Calculated properties

r2SCAN gives monoclinic SiSSe [Cc, monoclinic] a highest Γ-point phonon frequency of the simulation cell of 522.2 cm-1.
HSEsol gives Rb2LiSb [Cmcm] a highest Γ-point phonon frequency of the simulation cell of 447.6 cm-1.
LDA gives galena (PbS) [Fm-3m] a highest Γ-point phonon frequency of the simulation cell of 238.1 cm-1.
HISS gives Ge2CSi5 [I-4] a highest Γ-point phonon frequency of the simulation cell of 736.0 cm-1 and a ΔE_mix vs. I-42m Ge₃Si₅ and I-42m C₃Si₅ of 71.08 meV/atom.
AM05 predicts that rhombohedral BiBa₂SbO₆ has a highest Γ-point phonon frequency of the simulation cell of 635.8 cm-1.
PBEsol predicts that cubic aluminium arsenate [Fd-3m, cubic] has a highest Γ-point phonon frequency of the simulation cell of 1001 cm-1 and a polycrystalline Poisson's ratio ν (Hill average) of 0.355.
r2SCAN gives tetragonal HfTe [I4₁md, tetragonal] a highest Γ-point phonon frequency of the simulation cell of 192.9 cm-1.
PET-OMat-S (machine-learned potential) predicts that tetragonal NiPt₂W [P4/mmm, tetragonal] has a highest Γ-point phonon frequency of the simulation cell of 196.0 cm-1.
r2SCAN gives Na3RbAg2Bi2 [Pm] a highest Γ-point phonon frequency of the simulation cell of 173.7 cm-1.
PBEsol gives Sr3MgO4 [Cmmm] a highest Γ-point phonon frequency of the simulation cell of 492.9 cm-1.
PBEsol predicts that tetragonal YLiS₂ [I4₁/amd, tetragonal] has a highest Γ-point phonon frequency of the simulation cell of 292.6 cm-1.
PBEsol gives cubic cesium hexachlorogermanate [Fm-3m, cubic] a highest Γ-point phonon frequency of the simulation cell of 295.2 cm-1.
PET-OMAD-S (machine-learned potential) predicts that orthorhombic ordered In₁.₅Al₀.₅NP [Amm2, orthorhombic] has a highest Γ-point phonon frequency of the simulation cell of 493.0 cm-1.
PBEsol+D3(BJ) predicts that orthorhombic MgCs₂ICl₃ [Immm, orthorhombic] has a highest Γ-point phonon frequency of the simulation cell of 289.2 cm-1.
r2SCAN predicts that rhombohedral ordered K₀.₅Rb₁.₅Se₀.₅Te₀.₅ [R3m, rhombohedral] has a highest Γ-point phonon frequency of the simulation cell of 112.4 cm-1 and a ΔE_mix vs. R-3m Rb₄SeTe and R-3m K₄SeTe of 10.60 meV/atom.
r2SCAN predicts that orthorhombic ordered Mg₀.₇₅Zn₀.₂₅Te [Pmm2, orthorhombic] has a highest Γ-point phonon frequency of the simulation cell of 279.5 cm-1.
r2SCAN predicts that Cu2CoCrO4 [C2/m] (+2.4% biaxial strain in the (001) plane) (remark: doubtful: the run may have ended in a false, metastable or unconverged electronic or spin state) has a highest Γ-point phonon frequency of the simulation cell of 723.6 cm-1, a maximum local spin moment of 2.555 Bohr magnetons, a strain energy per atom of 86.10 meV/atom and a mean in-plane stress (negative in compression) of -0.352 GPa.
r2SCAN gives bcc chromium metal a highest Γ-point phonon frequency of the simulation cell of 300.8 cm-1, a polycrystalline Poisson's ratio ν (Hill average) of 0.304, a speed of sound (longitudinal, polycrystalline) of 7.701 km/s, a polycrystalline transverse sound velocity of 4.089 km/s and a θD from elastic constants of 608.1 K. In experiments on Cr (Im-3m), the Poisson's ratio is 0.21 (isotropic), the longitudinal speed of sound is 6608 m/s (293 K), the transverse speed of sound is 4.005 km/s (polycrystal, 293 K) and the Debye temperature is 610 K.
PET-OMat-S (machine-learned potential) gives tetragonal PtAl [P4/mmm, tetragonal] a highest Γ-point phonon frequency of the simulation cell of 273.0 cm-1.
r2SCAN gives SrGa2Ge2O8 [P-3] a highest Γ-point phonon frequency of the simulation cell of 1033 cm-1.
PET-OMat-S (machine-learned potential) gives hexagonal ZnCa₂Te₃ [P6₃22, hexagonal] a highest Γ-point phonon frequency of the simulation cell of 231.3 cm-1.
PBEsol gives monoclinic ordered Mg₀.₅Cd₀.₅Te [Cm, monoclinic] a highest Γ-point phonon frequency of the simulation cell of 257.0 cm-1.
PET-OMAD-S (machine-learned potential) predicts that Hf2AlSiGe [Cm] has a highest Γ-point phonon frequency of the simulation cell of 430.4 cm-1 and a ΔE_mix vs. Immm Hf₂AlSi₂ and Immm Hf₂AlGe₂ of 4.213 meV/atom.
PET-OMat-S+D3(BJ) (machine-learned potential) predicts that tetragonal Rb₂SeCl₄IBr [I4mm, tetragonal] has a highest Γ-point phonon frequency of the simulation cell of 259.5 cm-1.